Computed values

Compound; Space group; Case; Theory; Remark; Result; experiment
RuCuAl2; Cmme; -; r²SCAN; -; DOS near EF (about ±0.2 eV) 0.458 states/eV per atom; -
β′-TaRu; -; -; GGA-PBE; -; "DOS near EF (about ±0.2 eV) 0.990 states/eV per atom; average Fermi velocity 4.960 10⁵ m/s"; -
GeBi₂Sb₂Te₇; #164; ε_[112̄0] = -1.5%, uniaxial; rev-vdW-DF2; -; "unit-cell parameter a 4.341 Å; c 23.91 Å; density 6.988 g/cm³; average nearest-neighbour interatomic distance 3.050 Å; shortest Te–neighbor distance in the first coordination shell 2.999 Å; distance from tellurium to the furthest atom in its first coordination sphere 3.253 Å"; -
Au₃In₃N₂Sb₂; #99; at p = 0.5 GPa; RPBE; -; DOS near EF (about ±0.2 eV) 0.463 states/eV per atom; -
Ni3S2; R32; +3% biaxial strain in the (0001) plane; r²SCAN; without LO-TO splitting; highest-frequency Γ mode without LO–TO splitting 326 cm-1; unstrained Ni3S2 (R32): highest zone-centre phonon = 351 cm⁻¹ (Raman)
nickel diantimonide (NiSb₂); #58; -; CHGNet 0.3.0 (machine-learned potential); -; cell volume per atom 21.6 Å^3/atom; volume = 19.00 Å³/atom (diffraction)
ordered Sn₀.₅Si₀.₅O₂; #9; +2.4% strain along the [010] axis, no transverse cell relaxation; HSE06@PBE; -; calculated direct gap Eg,dir 5.048 eV; -
FePt₂Ni; #123; -; SevenNet-l3i5 (machine-learned potential); -; cell volume per atom 13.8 Å^3/atom; -
orthorhombic silicon(IV) sulfide; #72; at p = 4 GPa; PBE+D3(BJ); -; directionally averaged hole effective mass (harmonic mean) 1.019 mₑ; -
TaNbO₅; #6; -; r²SCAN; -; calculated Eg 2.16 eV; -
TaZr2MoB8; Pmmm; -; AM05; -; DOS near EF (about ±0.4 eV) 0.280 states/eV per atom; -
AuCuNiSn; #216; -; GGA-PBEsol; -; "unit-cell parameter a 6.231 Å; density 12.03 g/cm³; average nearest-neighbour interatomic distance 2.698 Å"; -
Ge5C3; Pmm2; -; GGA-PBE; -; DOS near EF (about ±0.2 eV) 0.113 states/eV per atom; -
HfW₃Si₃Ge; #6; -; MACE-MPA-0 (machine-learned potential); -; cell volume per atom 15.2 Å^3/atom; -
calcium subnitride (Ca₂N); #166; at p = 3 GPa; GGA-PBE; -; cell volume per atom 22.3 Å^3/atom; Ca2N (R-3m) at ambient pressure: volume = 24.02 Å³/atom (298 K, diffraction)
Cs₂LiMnC₆N₆; #225; -3% strain along the [110] axis, no transverse cell relaxation; GGA-PBE; doubtful; "DOS near EF (about ±0.4 eV) 0.231 states/eV per atom; spin polarization near EF -100 %"; -